According to WC, Cu₂CN₂ (No. 139) has a bulk modulus B of 116 GPa. Experimentally, HgTe (F-43m) has a bulk modulus of 42.3 GPa. According to r²SCAN, HgTe (F-43m) has a bulk modulus B of 40 GPa. As measured, VN (Fm-3m) has a bulk modulus of 267.7 GPa (film, from elastic constants measured by line-focus acoustic microscopy). At the GGA-PBEsol level, rocksalt VN (remark: doubtful: the cell's symmetry or starting geometry may have kept it from a lower structure) shows a bulk modulus B of 345 GPa. At the PBEsol+D3(BJ) level, Li₆O₂ClBr (No. 123) shows a bulk modulus B of 58 GPa. As measured, Si (Fd-3m) has a bulk modulus of 99 GPa (experimental reference value). At the GGA-PBEsol level, 4H-Si (No. 194) shows a bulk modulus B of 94 GPa. At the GGA-PBE level, SnSi₅ (No. 38) shows a bulk modulus B of 75 GPa. Experimentally, GaAs (F-43m) has a bulk modulus of 74.8 GPa (single crystal, 300 K, from single-crystal elastic constants). According to GFN1-xTB (tight binding), GaAs has a bulk modulus B of 56 GPa. At the EAM (force field) level, FeCo₈Ni (No. 156) shows a bulk modulus B of 179 GPa. According to PET-MAD-S 1.6 (machine-learned potential), Si₃C₂Ge (No. 8) has a bulk modulus B of 154 GPa. According to PET-OMAD-S (machine-learned potential), Hf4ZrN5 (I4/m) has a bulk modulus B of 263 GPa. In experiments on ZnTe (F-43m), the bulk modulus is 51 GPa. According to GGA-PBEsol, ZnTe (P6422) has a bulk modulus B of 56 GPa. At the GGA-PBEsol level, Sn₆SSe₃Te₂ (No. 156) shows a bulk modulus B of 53 GPa. According to GGA-PBEsol, ZrVCN (P4/mmm) (on the lattice of ZrNbCN) has a bulk modulus B of 182 GPa. In the lab, BaTiO3 (cubic perovskite, Pm-3m) at ambient pressure shows a bulk modulus of 200 GPa. According to r²SCAN, cubic BaTiO₃ (No. 221) (optimized at 4 GPa from an initial Imma geometry) has a bulk modulus B of 199 GPa. At the GGA-PBEsol level, Zr₂CSn MAX phase (No. 194) shows a bulk modulus B of 140 GPa. At the GGA-PBE level, ZrSiC₂ (No. 186) shows a bulk modulus B of 157 GPa. According to PET-MAD-S 1.6 (machine-learned potential), LiAgCl₂ (No. 123) has a bulk modulus B of 42 GPa. At the r2SCAN+SOC level, CsCl-type SiRu (No. 221) shows a bulk modulus B of 282 GPa. According to MACE-MPA-0 (machine-learned potential), Ru₄CSi₃ (No. 146) has a bulk modulus B of 158 GPa. At the EAM (force field) level, AgMo3 (R-3m) shows a bulk modulus B of 210 GPa. At the MACE-MPA-0 (machine-learned potential) level, BaFe2PbO6 (P4/mmm) shows a bulk modulus B of 153 GPa. At the PET-OMat-S (machine-learned potential) level, MnFePt₃Ni₃ (No. 25) shows a bulk modulus B of 139 GPa. As measured, ZrSiO4 (phase not stated) has a bulk modulus of 228 GPa. At the PET-MAD-S 1.6 (machine-learned potential) level, ZrSiO4 (F-43m) shows a bulk modulus B of 105 GPa. At the PET-OMat-S (machine-learned potential) level, Mg₄GeSiO₈ (No. 156) shows a bulk modulus B of 108 GPa. According to MACE-MPA-0 (machine-learned potential), Zr₂CB (No. 123) has a bulk modulus B of 207 GPa. At the RPBE level, CdGeN₂ (No. 156) shows a bulk modulus B of 97 GPa. Experimentally, AlN (wurtzite, P63mc) has a bulk modulus of 220 GPa. According to PW91, AlN (No. 194) (atoms initially in the NiAs-type arrangement) has a bulk modulus B of 242 GPa. Measurements on Co (Fm-3m) find a bulk modulus of 182 GPa (300 K). According to GGA-PBEsol, Co (Fm-3m) has a bulk modulus B of 248 GPa. According to MACE-MPA-0 (machine-learned potential), ScCa₂TaO₆ (No. 25) has a bulk modulus B of 103 GPa. At the LDA level, ZrPCl (P3m1) shows a bulk modulus B of 34 GPa. At the LDA level, Sn₂NF₄Cl (No. 47) shows a bulk modulus B of 73 GPa. Experimentally, Lu2O3 (Ia-3) has a bulk modulus of 144 GPa (powder, equation of state). According to GGA-PBE, Lu2O3 (R-3) has a bulk modulus B of 121 GPa.